Calculated properties

orthorhombic NbRu$_{4}$Al$_{3}$ (space group Pmmm) was studied in SCAN, where its average volume per atom equals 13.8 Å3/atom. tetragonal ordered CuIn$_{0.5}$Al$_{0.5}$S$_{2}$ (space group I$\bar{4}$2m) (-4.5% [001] uniaxial strain) was studied in PET-OMAD-S (machine-learned potential), where its average volume per atom equals 19.1 Å3/atom. TaRu (space group P4/nmm) was studied in LAK, where its average volume per atom equals 16.7 Å3/atom. Experimentally, TaRu (P4/mmm) has a volume of 15.37 Å³/atom (diffraction). stannite Cu$_{2}$CdSiTe$_{4}$ (space group I$\bar{4}$2m) (uniaxial strain ∥ [100]: -3%, transverse dimensions constant) was studied in HSE (remark: without LO-TO splitting), where its highest phonon wavenumber at q = 0 (without LO–TO splitting) equals 380 cm-1. cubic Mg$_{2}$PtCu (space group Fm$\bar{3}$m) was studied in PET-MAD-S 1.6 (machine-learned potential), where its elastic modulus C$_{44}$ equals 69.76 GPa and its ν (Hill average) equals 0.368. Within HSE, Fr2KScBr2Cl4 (space group I4/mmm) is found to have a calculated bandgap of 5.18 eV. tetragonal ordered LaY$_{2}$Sn$_{0.5}$Si$_{0.5}$C (space group I4/mmm) was studied in WC, where its N(E) within ~0.4 eV of E$_{F}$ equals 0.488 states/eV per atom. Within GGA-PBEsol, trigonal BeCd$_{2}$SeTe$_{2}$ (space group P3m1) is found to have an average volume per atom of 28.3 Å3/atom. Within GGA-PBEsol, SiO2 (space group P6322) is found to have an average electronic part of the relative permittivity of 2.177, a directionally averaged long-wavelength refractive index of 1.476, a Δn (n$_{e}$ − n$_{o}$) of 0.005 and a lowest optical phonon frequency at Γ (imaginary shown as negative) of -25.13 cm-1. When SiO2 (amorphous) is measured, the electronic permittivity is 2.13 and the refractive index is 1.46 (glass). When SiO2 (α-quartz, P3121) is measured, the size of the birefringence is 0.0092 (single crystal, at 550 nm). Within r²SCAN, MgRh2Si (space group P4/mmm) is found to have an a of 2.926 Å, a unit-cell parameter c of 6.371 Å, a ρ of 7.859 g cm⁻³ and an average nearest-neighbor distance ⟨d$_{NN}$⟩ of 2.553 Å. Within HSE, cubic ScPtBi (space group F$\bar{4}$3m) (remark: doubtful: it includes the strain energy of another functional's geometry) is found to have a formation energy per atom of -1.16 eV atom⁻¹. Within r²SCAN, monoclinic CuAlSeS (space group Cc) is found to have an effective mass of electrons of 0.19 mₑ. GaB4As4Sb (space group I-4) was studied in PET-OMAD-S (machine-learned potential), where its bulk modulus equals 111 GPa. tetragonal In$_{4}$AuCu (space group I422) was studied in HSE, where its calculated bandgap equals 0.00 eV. alpha-KrF$_{2}$ was studied in HSE06+BSE, where its E$_{B}$ of the lowest-lying direct exciton equals 4.779 eV and its E$_{X}$ (lowest bright state) equals 4.483 eV. Within r²SCAN, monoclinic Ti$_{10}$CdIn (space group C2/m) (uniaxial strain ∥ [100]: -3%, transverse dimensions constant) is found to have a lowest optical phonon frequency at Γ (imaginary shown as negative) of 81.57 cm-1.